First-principles data

YSc$_2$SnC in #123 / DFT (r2SCAN) / N(E) within ~0.2 eV of E$_F$ 0.479 states/eV per atom / shear modulus (VRH average) 78.69 GPa / Hill-averaged Young's modulus 186.7 GPa / c$_{11}$ 216.0 GPa / c$_{12}$ 52.76 GPa / c$_{13}$ 35.66 GPa
Cu2Bi in P63/mmc, on the lattice of Cu2In / hybrid DFT (HSE06) / N(E) within ~0.2 eV of E$_F$ 0.243 states/eV per atom
MgZrCo2 in Fm-3m, +3% biaxial strain in the (110) plane / optB88-vdW / N(E) within ~0.2 eV of E$_F$ 0.463 states/eV per atom / ⟨v$_F$⟩ 3.171 10⁵ m/s
Ru2Co3Ag3 in Pmm2 / hybrid DFT (HSE06) / N(E) within ~0.2 eV of E$_F$ 0.315 states/eV per atom / electron spin polarization in an energy window around E$_F$ -33.99 % / largest on-site spin moment 2.311 μ_B
Cr$_4$Zn$_2$CP in #164 / PBEsol+SOC / N(E) within ~0.2 eV of E$_F$ 1.012 states/eV per atom
Ti$_4$AuAsO$_2$ in #187 / DFT-LDA / N(E) within ~0.2 eV of E$_F$ 0.474 states/eV per atom
Ni$_3$Au$_3$Sn$_2$ in #6, under biaxial strain of +0.8% in the (001) plane / DFT (r2SCAN) / N(E) within ~0.2 eV of E$_F$ 0.500 states/eV per atom / energy difference ΔE with respect to the unstrained lattice 0.297 meV per atom / avg. in-plane stress (+ = tension) 0.392 GPa
Nb$_2$IrGa$_3$ in #166 / DFT (PBEsol) / N(E) within ~0.2 eV of E$_F$ 0.570 states/eV per atom
fct CoPt / HSE03 (remark: doubtful: the run may have ended in a false, metastable or unconverged electronic or spin state) / N(E) within ~0.2 eV of E$_F$ 0.384 states/eV per atom / electron spin polarization in an energy window around E$_F$ -38.00 % / largest on-site spin moment 2.451 μ_B; vs experiment: ordered moment 1.7 μB (for Co, on a powder)
VGe$_2$ in #180 / MS2 (remark: doubtful: the average over energy may be far from the value at the Fermi level itself, and can even change the other way) / N(E) within ~0.2 eV of E$_F$ 0.598 states/eV per atom
PdPt$_5$B$_2$ in #71, cell parameters taken from PdNi$_5$B$_2$ / DFT (r2SCAN) / N(E) within ~0.2 eV of E$_F$ 0.376 states/eV per atom / shear modulus (VRH average) 141.8 GPa / Hill-averaged Young's modulus 402.4 GPa / Poisson's ratio (Voigt–Reuss–Hill average) 0.419 / longitudinal sound velocity v$_l$ (polycrystalline) 6.721 km s⁻¹ / transverse sound velocity v$_t$ of the polycrystalline aggregate 2.506 km s⁻¹
Ta$_2$Te$_3$ in #12, uniaxial strain ε = -1.5% along [010] / v2-sregTM / N(E) within ~0.2 eV of E$_F$ 0.438 states/eV per atom